[HSE06] (10-11) Ni4Zn surface (R-3m), 8.6 Å slab (remark: doubtful: the cells may be in different spin or electronic states, so their differences needn't come from the stated change): magnetization M = 0.64 μB/atom
[HSE12] FeNi2 (P-62m) (remark: doubtful: the cells may be in different spin or electronic states, so their differences needn't come from the stated change): magnetization M = 1.60 μB/atom [observed: FeNi2 (alloy, Fm-3m): saturation moment per atom = 1.444 μB (2 K, SQUID)]
[LDA] Ru7Co (P-6m2): magnetization M = 0.13 μB/atom
[PBEsol] (100) Rh3Ni7 surface (C2/m), 12.7 Å slab: magnetization M = 0.68 μB/atom
[HSEsol] VTeSe4 (C2/m), 2D slab, 1L nanosheet: magnetization M = 0.17 μB/atom
[PBEsol] Nb2MoCo (P4/mmm), (110) surface, 4.5 Å film: magnetization M = 0.00 μB/atom
[optB88-vdW] Co2Pd3Mn4 (C2/m): magnetization M = 1.81 μB/atom
[BEEF-vdW] (001) Mn6Co5Ni surface (Immm), 6.0 Å slab: magnetization M = 2.45 μB/atom
[PBEsol] ErAu4 (I4/m), (110) surface, 4.7 Å film: magnetization M = 0.51 μB/atom
[HSE06] LaPt, film, in (110) orientation,, approx. thickness 13 Å, Gd instead of the outermost La: magnetization M = 1.21 μB/atom
[PBEsol] Ti2FeAl3 (P63/mmc): magnetization M = 0.00 μB/atom
[rVV10] Mo2VSe6 (Cm): magnetization M = 0.06 μB/atom
[PBEsol] Sr2CoPtO6 (I4/m), (100) surface, 7.9 Å film: magnetization M = 0.33 μB/atom
[PBEsol] (100) FePt4Ni3 surface (I4/mmm), 3.8 Å slab: magnetization M = 0.89 μB/atom
[HSE06] Fe3PdNi6 (P21/m), (100) surface, 12.6 Å film: magnetization M = 1.51 μB/atom
[r2SCAN] FeCo2Si2 (Pmma): magnetization M = 0.57 μB/atom
[PBEsol] Cu4CoSnSiS7 (P1) (remark: not the ground state): magnetization M = 0.21 μB/atom
[PBEsol+SOC] (100) USbSe surface (P4/nmm), 4.1 Å slab: magnetization M = 0.85 μB/atom
[AM05] (110) Ti3In surface (Fm-3m), 6.9 Å slab (remark: doubtful: the cell's symmetry or starting geometry may have kept it from a lower structure): magnetization M = 0.48 μB/atom
[HSE06] MnCo5 (P4/mmm), (101) surface, 7.1 Å film (remark: doubtful): magnetization M = 2.24 μB/atom
[OFR2] Co3In2O8 (C2/m): magnetization M = 0.08 μB/atom
[r2SCAN] Mn2Co4ZnIn (P4/mmm): magnetization M = 1.44 μB/atom
[r2SCAN] (100) Pb2HfRuO6 surface (I4/m), 8.5 Å slab: magnetization M = 0.20 μB/atom
[r2SCAN] (100) YVO3 surface (Pnma), 5.6 Å slab: magnetization M = 0.40 μB/atom
[r2SCAN] Ni2Co4PdPt (Pm): magnetization M = 1.16 μB/atom
[HSE06] Cs2FeF4 (I4/mmm): magnetization M = 0.57 μB/atom
[HISS] (001) MnTiF6 surface (Fm-3m), 7.9 Å slab: magnetization M = 0.62 μB/atom
[rMS-RPBEl] B2 NiMn (Pm-3m): magnetization M = 2.38 μB/atom
[HSE12s] ZrTaRu, (110) film, about 11 Å thick, with Co for the outermost Ru: magnetization M = 0.06 μB/atom
[HSE06] BaSr2RhO5 (Immm), (100) surface, 3.8 Å film: magnetization M = 0.11 μB/atom
[SOGGA] MgLa2IrO6, film, in (010) orientation,, approx. thickness 8 Å, Se instead of the outermost O: magnetization M = 0.03 μB/atom
[LDA] (001) NaCl-type NpN surface, 19.2 Å slab: magnetization M = 1.40 μB/atom